First-principles data

With SevenNet-0 (machine-learned potential), we obtain for Cu2ZnSnO4 (P-1) (P-1 site ordering) an energy of formation of -1.14 eV/atom.
Experimentally, unstrained Y2V2O7 (Fd-3m) has a = 10.014 Å (X-ray diffraction). With DFT-r2SCAN, we obtain for Y2V2O7 (Fd-3m) (+0.75% biaxial strain in the (111) plane) a lattice constant a of 10.04 Å, a density of 5.143 g/cm³, a mean distance to the nearest neighbour of 2.001 Å, a shortest distance from Y to its first shell of neighbours of 2.172 Å, a longest distance from Y to its first shell of neighbours of 2.180 Å and a strain normal to the (111) plane of -0.368 %.
Calculations on Co2Ag2Ir3 (Cm) with HSEsol (remark: doubtful: it relaxed to a cell whose proportions differ from the given one's by over 8%) yield a net moment of 0.83 μB/atom.
Calculations on ordered ZnS0.2Te0.8 (Imm2) with GW (G₀W₀@r²SCAN) yield a theoretical smallest direct gap of 2.249 eV.
Calculations on Ba5Bi4 (Cmce) with DFT-r2SCAN yield a volume of 43.5 Å³/atom.
With DFT-PBEsol, we obtain for LaScAl2O6 (Imm2) ((001) biaxial strain, ε∥ = +1.6%, ε⊥ = 0) a hole mass (harmonic mean over directions) of 1.143 m_e, an energy relative to the unstrained cell of 6.554 meV/atom and a mean in-plane stress, positive in tension of 6.636 GPa.
Calculations on ordered BeGeP1.5Sb0.5 (C2) with DFT-r2SCAN yield a bulk modulus of 81 GPa.
With DFT (LDA), we obtain for LaFe2Ga (P63/mmc) (remark: doubtful) a volume of 17.8 Å³/atom.
With DFT-r2SCAN, we obtain for Ag3Cu4 (I4/mmm) ((001) plane strained biaxially by -1%) a density of states within about 0.2 eV of the Fermi level of 0.288 states/eV per atom, an energy relative to the unstrained cell of 0.624 meV/atom and a mean in-plane stress, positive in tension of -0.337 GPa.
With DFT-PBEsol, we obtain for CoNiSi2 (Pmc21) (-0.5% biaxial strain in the (001) plane) a density of states within about 0.2 eV of the Fermi level of 0.339 states/eV per atom, an energy relative to the unstrained cell of 0.569 meV/atom and a mean in-plane stress, positive in tension of -1.488 GPa.
Calculations on MgScNO (Pbcm) (pressurized to 1.5 GPa) with DFT-HSE06 yield a volume of 12.2 Å³/atom.
Calculations on HfWO4 (I41md) with DFT-r2SCAN yield a density of states within about 0.4 eV of the Fermi level of 0.369 states/eV per atom.
With rSCAN, we obtain for SiGe (P-6m2) a theoretical smallest direct gap of 0.805 eV.
Calculations on Pt5Ni4Au (P4/mmm) with PET-OMat-S (machine-learned potential) yield a shear modulus (Hill average) of 64.61 GPa, a Young's modulus (Hill average) of 175.3 GPa, an elastic constant C11 of 326.0 GPa, an elastic constant C12 of 140.3 GPa, an elastic constant C13 of 168.8 GPa and an elastic constant C33 of 238.2 GPa.
Experiment gives unstrained La3NbO7 (Cmcm) a volume of 15.01 Å³/atom (diffraction). With DFT-PBEsol, we obtain for La3NbO7 (Cmcm) (+0.8% uniaxial strain along [010]) a volume of 14.7 Å³/atom.
Calculations on AgMnF3 (Pm-3m) with r²SCAN+SOC yield a density of states within about 0.2 eV of the Fermi level of 0.179 states/eV per atom, a largest spin moment on one atom of 4.524 μB and a largest orbital moment on one atom, in size of 0.004 μB.